compound, symmetry, system, method, remark, result, observed
ScAl2InO6, R3, -, GGA-PBEsol, doubtful, directionally averaged hole effective mass (harmonic mean) 1.924 m_0, -
InGaSc2O6, Cm, -, GGA-PBE, -, directionally averaged hole effective mass (harmonic mean) 4.180 m_0, -
BN, Fmm2, "freestanding sheet, 4 layers", LDA, doubtful: this method may have relaxed the cell to another structure than the given one, directionally averaged hole effective mass (harmonic mean) 1.109 m_0, -
Al7GaTe4Se4, R3m, -, LDA, -, directionally averaged hole effective mass (harmonic mean) 0.287 m_0, -
SnSSe, Cm, -, PBE+D3(BJ), doubtful, directionally averaged hole effective mass (harmonic mean) 0.733 m_0, -
zinc-blende CdTe, -, -, PBEsol+D3(BJ), -, directionally averaged hole effective mass (harmonic mean) 0.156 m_0; Voigt–Reuss–Hill shear modulus 12.40 GPa; VRH-averaged elastic modulus E 34.13 GPa; stiffness matrix element C11 55.50 GPa; stiffness matrix element C12 41.07 GPa; stiffness matrix element C44 17.82 GPa, "hole mass 0.66 m_e (zincblende), shear modulus 14.2 GPa, Young's modulus 38.4 GPa, C11 53.8 GPa (293 K), C12 36.81 GPa (zincblende, 298 K), C44 20.18 GPa (single crystal, 300 K)"
Sc3AlInN5, Imm2, -, GGA-PBEsol, -, directionally averaged hole effective mass (harmonic mean) 0.462 m_0; highest Γ-point phonon frequency of the simulation cell 672.8 cm^-1, -
WSSe, P3m1, "sheet, 1 layer", GGA-PBE, -, directionally averaged hole effective mass (harmonic mean) 0.443 m_0, -
Cs4Pb4Br11Cl, Pm, -, MS2, -, directionally averaged hole effective mass (harmonic mean) 1.610 m_0, -
K4Se3S3, P1, -, GGA-PBE, doubtful, directionally averaged hole effective mass (harmonic mean) 1.915 m_0, -
CsRbPtCl6, F-43m, -, r²SCAN, -, directionally averaged hole effective mass (harmonic mean) 3.160 m_0; ΔH_mix relative to Cs2PtCl6 (Fm-3m) and Rb2PtCl6 (Fm-3m) 3.419 meV per atom, -
Na2H6SeSO10, P1, -, r2SCAN+D4, doubtful, directionally averaged hole effective mass (harmonic mean) 7.979 m_0, -